Q: What does r²SCAN give for CsAlS2 (C2/c)?
A: The distance from cesium to the closest atom in its first coordination shell is 3.692 Å and the d_max from Cs to its first coordination shell is 3.771 Å.

Q: What does r²SCAN give for TaCuGe (P4/nmm)?
A: The average volume per atom is 14.6 Å^3/atom.

Task: estimate the AM05 result for KBeSb (P-6m2).
Answer: ΔH_f -0.17 eV per atom

Q: What does GGA-PBEsol give for Cs2LiInCl6 (P-3m1)?
A: The bulk modulus B_0 is 14 GPa.

Task: estimate the HSE result for Sr2Nb2Se7 (Cmc21).
Answer: computed E_g^dir 0.373 eV

Q: What does HSE give for CaY2InO (P4/mmm)?
A: The bulk modulus B_0 is 75 GPa.

Q: What does r²SCAN give for Rb2MnI4 (I4/mmm) (-0.75% equibiaxial strain in (001))?
A: The computed energy gap is 2.81 eV.

Q: What does LDA give for MgIn2O4 (Cmcm) (remark: doubtful: it includes the strain energy of another functional's geometry)?
A: The ΔH_f is -2.25 eV per atom.

Q: What does WC give for Fe7Mn (Im-3m)?
A: The DOS within ~0.2 eV of E_F is 1.193 states/eV per atom, the near-E_F spin polarization is 51.18 % and the maximum local spin moment is 2.275 Bohr magnetons.

Q: What does rVV10 give for alpha-V2O5 (Pmmn) (remark: without LO-TO splitting)?
A: The highest optical phonon frequency at Γ is 991 cm⁻¹.
When it is measured, the highest zone-centre phonon is 996 cm⁻¹ (layered V2O5 (PDF 41-1426), powder, operando Raman spectroscopy).

Q: What does HSE give for HfAuAl (P63/mmc) (lattice parameters set to NbAuAl values) (remark: without LO-TO splitting)?
A: The highest optical phonon frequency at Γ is 347 cm⁻¹.

Q: What does r²SCAN give for CuAl3As2S2 (P-4m2)?
A: The harmonic mean of the directional hole effective masses is 0.592 mₑ.

Q: What does HSE give for Ni2AuIn (P4/mmm) (remark: without LO-TO splitting)?
A: The highest optical phonon frequency at Γ is 219 cm⁻¹.

Q: What does vdW-DF-cx give for IrPt2Ag (Pmmm)?
A: The average volume per atom is 15.3 Å^3/atom.

Task: estimate the r2SCAN0 result for zircon-type HfSiO4 (biaxially strained by +2% in the (110) plane, cell otherwise fixed).
Answer: computed energy gap 8.21 eV
In experiments on unstrained HfSiO4 (amorphous), the band gap is 6.0 eV.

Q: What does HSE give for PdAuSn4 (P4/mmm)?
A: The average volume per atom is 24.0 Å^3/atom.

Q: What does GGA-PBEsol give for Hg3Se2Te (Pmm2)?
A: The G_H is 13.78 GPa, the VRH Young's modulus is 37.72 GPa, the ν (Hill average) is 0.368, the longitudinal sound speed in the polycrystalline material is 2.872 km/s, the transverse elastic wave velocity in the polycrystal is 1.312 km/s and the Θ_D (elastic) is 140.6 K.

Task: estimate the HSEsol result for LaIr2Al3 (P6/mmm).
Answer: computed energy gap 0.00 eV

Task: estimate the HSE result for CaLiIn5 (P4/mmm) (remark: doubtful: it includes the strain energy of another functional's geometry).
Answer: ΔH_f -0.26 eV per atom

Task: estimate the r²SCAN result for BiNbO4 (C2) (on the lattice of BiVO4).
Answer: computed energy gap 3.87 eV
As measured, unstrained BiNbO4 (phase not stated) has a band gap of 2.6 eV.

Task: estimate the GGA-PBEsol result for MgPdCuGe (F-43m).
Answer: elastic tensor component C44 44.25 GPa and ν (Hill average) 0.420

Q: What does r2SCAN+D3(BJ) give for Lu3ScC2F4 (Cm) (remark: doubtful)?
A: The conduction-band effective mass is 0.56 mₑ.

Task: estimate the r²SCAN result for Ra2LaPO6 (Fm-3m).
Answer: average volume per atom 14.4 Å^3/atom

Q: What does HSE03 give for tiemannite (HgSe)?
A: The computed energy gap is 0.00 eV.
In the lab, HgSe (F-43m) shows a band gap of 0.0 eV (zero-gap material).